PBEsol+U run on NdCoSi3 (I4mm, No. 107) finished: atomic volume = 16 Å³ per atom
vdW-DF3-opt1 run on calcium telluride (CaTe) (P63/mmc, No. 194) finished: atomic volume = 32 Å³ per atom [experimental value: CaTe (Fm-3m): volume 31.93 Å³/atom (diffraction)]
vdW-DF2 run on ZrIr2In (P4/mmm, No. 123) finished: atomic volume = 19 Å³ per atom
EAM (force field) run on ZrPd3Au2 (Cmmm, No. 65), +1% (001) biaxial strain finished: atomic volume = 17 Å³ per atom
GGA-PBEsol run on cadmium hafnate (CdHfO3) (R-3, No. 148) finished: atomic volume = 13 Å³ per atom
TM run on Sc2AsO (R-3m, No. 166) finished: atomic volume = 15 Å³ per atom
r2SCAN+SOC run on MgZnGeS4 (I-4, No. 82), ε_[110] = +1.2%, uniaxial finished: atomic volume = 22 Å³ per atom
SevenNet-l3i5 (machine-learned potential) run on Pt4Zn3Al (I4/mmm) finished: atomic volume = 15 Å³ per atom
OFR2 run on SnGe3C2 (P3m1, No. 156), +0.8% (0001) biaxial strain finished: atomic volume = 17 Å³ per atom
vdW-DF3-opt1 run on molybdenum mononitride (MoN) (P63/mmc, No. 194) finished: atomic volume = 10 Å³ per atom [experimental value: MoN (P63mc): volume 10.01 Å³/atom (diffraction)]
GGA-PBEsol run on PrInSe2 (Amm2, No. 38) finished: atomic volume = 24 Å³ per atom
GGA-PBEsol run on SnGe3Si2N8 (R3m) finished: atomic volume = 10 Å³ per atom
r²SCAN run on zinc oxide (ZnO) (I4cm, No. 108) finished: atomic volume = 13 Å³ per atom [experimental value: ZnO (P63mc): volume 11.90 Å³/atom (293 K, diffraction)]
OFR2 run on Ti2AlC (R-3m, No. 166), -1.5% (11-20) biaxial strain finished: atomic volume = 13 Å³ per atom
SevenNet-0 (machine-learned potential) run on silver zinc phosphate (AgZnPO4) (I-4, No. 82), +0.8% (001) biaxial strain finished: atomic volume = 15 Å³ per atom [experimental value: unstrained AgZnPO4 (P21/c): volume 14.08 Å³/atom (296 K, diffraction)]
EAM (force field) run on Ti4Co7Ni (P2/m, No. 10), under an applied pressure of 10 GPa finished: atomic volume = 12 Å³ per atom